Computed values

Compound  Symmetry  Case  Theory  Remark  Result  measured
monoclinic AlIn₂Sc₃N₆  C2/m  -  MACE-MPA-0+D3(BJ) (machine-learned potential)  -  volume 11.2 Å³/atom  -
PdAg3  I4/mmm  +3% uniaxial strain along [001], other dimensions held  DFT-LDA  -  calculated band gap 0.00 eV  -
Bi4AsO4I  C2/m  +1.5% uniaxial strain along [001]  r2SCAN meta-GGA  -  lattice constant a 13.00 Å; lattice constant b 3.902 Å; lattice constant c 8.378 Å; density 8.904 g/cm³; mean distance to the nearest neighbour 2.419 Å; shortest distance from Bi to its first shell of neighbours 2.192 Å  -
cubic Cu₃Pt  Pm-3m  -  GGA-PBE  -  bulk modulus 169 GPa  -
orthorhombic perovskite TiMgO₃  Pnma  -  r2SCAN meta-GGA  -  volume 9.8 Å³/atom  TiMgO3 (R-3): volume 10.26 Å³/atom (diffraction)
BaCuZrO4  I4mm  at 8 GPa  GGA-PBE  doubtful  density of states within about 0.2 eV of the Fermi level 0.093 states/eV per atom  -
Ba2PbSnO6  P4/mmm  -  GGA-PBEsol  -  density 7.724 g/cm³; mean distance to the nearest neighbour 2.254 Å; lattice constant a 4.213 Å; lattice constant c 8.436 Å; mean distance from the Pb site to its 4 nearest neighbours 2.107 Å  -
antiperovskite K₃OCl  -  -  DFT-LDA  without LO-TO splitting  highest zone-center phonon frequency 299 cm-1  -
Pd3Ni4Ge4Si  I4mm  +1% biaxial strain in the (001) plane  WC  -  volume 13.9 Å³/atom  -
orthorhombic Zr₃Si₅Ge₈  Pmm2  -  PW91  -  volume 24.3 Å³/atom  -
tetragonal Ga₅CoTi  P4/mmm  -  GGA-PBE  -  volume 15.6 Å³/atom  -
orthorhombic TiHfMg₄S₈  P222₁  -  GGA-PBEsol  -  formation energy -1.42 eV/atom  -
defect chalcopyrite CdGa2Se4  I-4  -  DFT-LDA  -  mean electron effective mass 0.13 m_e  electron mass 0.14 m_e (single crystal, 13 K, analysis of measured exciton spectra)
SrAl2HfO6  Imm2  +1% biaxial strain in the (100) plane  GGA-PBE  -  volume 10.7 Å³/atom  -
orthorhombic Cu₅Cl₃Br₂  Immm  -  PET-OMat-S (machine-learned potential)  -  volume 17.8 Å³/atom  -
MgO  -  -  DFT-LDA  -  formation energy -3.06 eV/atom  formation enthalpy -602 kJ/mol (298 K)
orthorhombic NiPdCoMn  Pmm2  -3% (001) biaxial strain  GGA-PBE  -  volume 12.4 Å³/atom  -
VMo2N3  P-6m2  -  SevenNet-0 (machine-learned potential)  -  lowest optical phonon at the zone centre (negative if imaginary) 80.44 cm⁻¹  -
rhombohedral Ga₅PAs₄  R3m  +1.5% (0001) biaxial strain  GGA-PBEsol  -  hole mass (harmonic mean over directions) 0.091 m_e; energy relative to the unstrained cell 4.814 meV/atom; mean in-plane stress, positive in tension 2.369 GPa  -
tetragonal RuNbPb₂O₆  P4/mmm  -1.5% (001) biaxial strain  GGA-PBE  -  strain normal to the (001) plane 0.974 %  -
Sb₂Te₃  -  2D sheet, uniaxial strain εxx = +0.8%, x ∥ shortest lattice vector  GLLB-SC  -  calculated smallest direct gap 1.362 eV  -
AlAs  -  uniaxial strain ∥ [111]: -2%  MACE-MPA-0 (machine-learned potential)  -  energy relative to the unstrained cell 3.602 meV/atom; uniaxial stress, positive in tension -2.446 GPa  -
CuPtS2  P-3m1  -  GGA-PBEsol  -  formation energy -0.14 eV/atom  -
RuNiSi2  P21  +1.6% biaxial strain in the (100) plane  PET-OMat-S (machine-learned potential)  without LO-TO splitting  highest zone-center phonon frequency 424 cm-1  -
trigonal Fe₂Mn  P-3m1  -4.5% (0001) biaxial strain  MEAM (force field)  -  lowest optical phonon at the zone centre (negative if imaginary) 81.38 cm⁻¹  -
orthorhombic GeSc₂SeTe₃  Imm2  -2.25% (100) biaxial strain  GGA-PBEsol  -  volume 25.7 Å³/atom  -
SiC  P-6m2  +3.6% biaxial strain in the (0001) plane, other dimensions held  GFN1-xTB (tight binding)  -  energy relative to the unstrained cell 70.82 meV/atom; mean in-plane stress, positive in tension 18.16 GPa  -
hexagonal WZrN₂  P-6  -0.5% (10-10) biaxial strain  MACE-MPA-0 (machine-learned potential)  -  volume 11.7 Å³/atom  -
rhombohedral V₂Zr₂HfN₅  R-3m  -  GGA-PBE  -  density of states within about 0.2 eV of the Fermi level 0.507 states/eV per atom  -
monoclinic TaNb₂TiC₄  P2/m  -  r2SCAN meta-GGA  -  density of states within about 0.2 eV of the Fermi level 0.332 states/eV per atom  -
wurtzite CdTe  P63mc  -  PBE+D3(BJ)  -  bulk modulus 40 GPa  CdTe (F-43m): bulk modulus 42.1 GPa
trigonal Sn₂ZnNi  P-3m1  under 2.5 GPa  GGA-PBEsol  -  lattice constant a 4.126 Å; lattice constant c 4.935 Å; density 8.248 g/cm³; mean distance to the nearest neighbour 2.534 Å; shortest distance from Ni to its first shell of neighbours 2.468 Å; longest distance from Ni to its first shell of neighbours 2.601 Å  -